Compound & Space group & System & experimental value & Functional & Atomic volume [Å^3/atom] \\
\hline
MnCoB4 & P2_1/m & - & - & DFT (r2SCAN) & 7.2 \\
Ni3In2Bi5 & P-1 & - & - & r2SCAN+rVV10 & 26.1 \\
MgAu & P4_2/mmc & - & MgAu (Pm-3m): volume = 17.31 Å³/atom (diffraction) & DFT (r2SCAN) & 17.4 \\
Ag3InGeO5 & Amm2 & - & - & DFT (r2SCAN) & 13.5 \\
Ni2SnRuO6 & Pmn2_1 & - & - & r2SCAN+U+rVV10 & 10.4 \\
Fe2AlSe4 & P-3m1 & - & - & DFT (r2SCAN) & 23.0 \\
In2SeS & P3m1 & - & - & optB86b-vdW & 32.4 \\
KGaH4 & Pnma & - & volume = 15.26 Å³/atom (diffraction) & DFT (r2SCAN) & 14.8 \\
Ag3Mn(NO3)F6 & P1 & - & - & DFT (r2SCAN) & 12.6 \\
Fe5Co2Al7 & P2/m & - & - & DFT (r2SCAN) & 12.2 \\
Sn2GeSi & P21/m & - & - & DFT (r2SCAN) & 28.6 \\
Cu2AuGe & Cmmm & - & - & DFT (r2SCAN) & 15.6 \\
GaTa3N6 & Ia-3 & - & - & DFT (r2SCAN) & 11.4 \\
YGaO2 & P21/m & - & - & DFT (r2SCAN) & 14.4 \\
Bi2SnS5 & P2_1/m & - & - & r2SCAN+rVV10 & 24.8 \\
La2CuGaAl6 & P4mm & - & - & DFT (r2SCAN) & 20.1 \\
SrTeF6 & P-1 & - & - & DFT (r2SCAN) & 16.0 \\
beta-Fe2O(PO4) & - & - & volume = 11.13 Å³/atom (17 K, diffraction) & r2SCANh & 11.1 \\
HfPdAuAl & F-43m & no spin & - & DFT (r2SCAN) & 17.0 \\
Mn7HfO12 & Pa-3 & - & - & r2SCAN+U & 11.2 \\
BiB2Se6 & P4_2/mnm & - & - & r2SCAN+rVV10 & 24.0 \\
GeMoO5 & P-1 & - & - & r2SCAN+rVV10 & 10.6 \\
BiGeSe4 & P2_1/c & - & - & r2SCAN+rVV10 & 29.6 \\
InSi & Cmc2_1 & - & - & DFT (r2SCAN) & 23.9 \\
orthorhombic perovskite lanthanum vanadium trioxide & - & - & volume = 12.08 Å³/atom (diffraction) & r2SCAN+U & 12.1 \\
VCoPd & I4mm & spin polarisation off & - & DFT (r2SCAN) & 12.8 \\
Zn2S3 & P2_1 & - & - & r2SCAN+rVV10 & 21.4 \\
Ti16CrAl15 & P4/mmm & - & - & DFT (r2SCAN) & 16.1 \\
BiSc3Te6 & R3m & - & - & r2SCAN+rVV10 & 31.3 \\
TbSn3Bi5 & P3m1 & - & - & r2SCAN+rVV10 & 34.6 \\
Mg3O2S & C2/m & - & - & r2SCAN+rVV10 & 14.1 \\
WCuSi & P4/nmm & - & - & DFT (r2SCAN) & 13.3 \\